Simulation summary

Q: What does PET-OMat-S+D3(BJ) (machine-learned potential) give for Ga5AlN6 (P31m) (-0.75% biaxial strain in the (0001) plane)?
A: The atomic volume is 11 Å3/atom.

Task: estimate the PET-OMat-S (machine-learned potential) result for CoAl5 (No. 167).
Answer: atomic volume 15 Å3/atom

Task: estimate the PET-MAD-S 1.6+D3(BJ) (machine-learned potential) result for ordered Mg0.25Cd0.25Zn0.5Se (No. 6) (+1.6% biaxial strain in the (001) plane).
Answer: atomic volume 25 Å3/atom

Task: estimate the LDA result for ordered GaP0.25As0.25Sb0.5 (No. 82).
Answer: atomic volume 24 Å3/atom

Task: estimate the PBEsol result for ZrS2 (Pca21) (at 7.5 GPa).
Answer: atomic volume 18 Å3/atom

Q: What does rev-vdW-DF2 give for hexagonal GeSb4Te7 (P-3m1) (-1.2% biaxial strain in the (0001) plane)?
A: The atomic volume is 31 Å3/atom.

Task: estimate the PBE result for Ti3MoRuCo (No. 99).
Answer: atomic volume 15 Å3/atom

Task: estimate the PBEsol result for LaNiGa2 (No. 65).
Answer: atomic volume 19 Å3/atom

Task: estimate the PBEsol result for NaLaZr2O6 (Imm2) (+3.6% biaxial strain in the (001) plane).
Answer: atomic volume 14 Å3/atom

Task: estimate the PBEsol result for HfN (F-43m) (-2.4% biaxial strain in the (001) plane).
Answer: atomic volume 14 Å3/atom
In the lab, unstrained HfN (Fm-3m) shows a volume of 11.53 Å³/atom (diffraction).

Task: estimate the CHGNet 0.3.0 (machine-learned potential) result for NaCl-type cuprous chloride.
Answer: atomic volume 17 Å3/atom
Experiment gives CuCl (P63mc) a volume of 21.25 Å³/atom (diffraction).

Q: What does r²SCAN give for hafnium dioxide (No. 12) (-0.8% biaxial strain in the (100) plane)?
A: The atomic volume is 14 Å3/atom.
Experiment gives unstrained HfO2 (P21/c) a volume of 11.53 Å³/atom (diffraction).

Q: What does MACE-MPA-0 (machine-learned potential) give for IrPd3Si4 (Pm)?
A: The atomic volume is 15 Å3/atom.

Q: What does PBEsol give for HfCoP (No. 62)?
A: The atomic volume is 13 Å3/atom.

Q: What does MACE-MPA-0 (machine-learned potential) give for HgBa2CuO4 (No. 123)?
A: The atomic volume is 19 Å3/atom.

Task: estimate the LDA result for Mg2ZnO3 (I4/mmm) (+1.6% uniaxial strain along [100]).
Answer: atomic volume 9 Å3/atom

Q: What does MACE-MPA-0 (machine-learned potential) give for Zn4TeO7 (No. 216)?
A: The atomic volume is 14 Å3/atom.

Q: What does PBE give for ScAl2BN4 (Pm)?
A: The atomic volume is 10 Å3/atom.

Q: What does PBEsol give for ZrP2S6 (Fdd2) (-1.2% biaxial strain in the (100) plane)?
A: The atomic volume is 27 Å3/atom.

Q: What does EAM (force field) give for L12 AuAg3 (Pm-3m)?
A: The atomic volume is 17 Å3/atom.

Task: estimate the GFN1-xTB (tight binding) result for TiO2(B) (C2/m) (+1.2% uniaxial strain along [010]).
Answer: atomic volume 11 Å3/atom
When unstrained TiO2 (P42/mnm) is measured, the volume is 10.38 Å³/atom (diffraction).

Q: What does PBE give for MgPbO2 (P4mm) (at 3 GPa)?
A: The atomic volume is 16 Å3/atom.

Q: What does SevenNet-0 (machine-learned potential) give for monoclinic zirconium oxide?
A: The atomic volume is 12 Å3/atom.
When ZrO2 (P21/c) is measured, the volume is 11.70 Å³/atom (diffraction).

Q: What does PBEsol give for hexagonal tungstic oxide (No. 191) (+2% uniaxial strain along [1-100])?
A: The atomic volume is 15 Å3/atom.
When unstrained WO3 (P6/mmm) is measured, the volume is 14.99 Å³/atom (diffraction).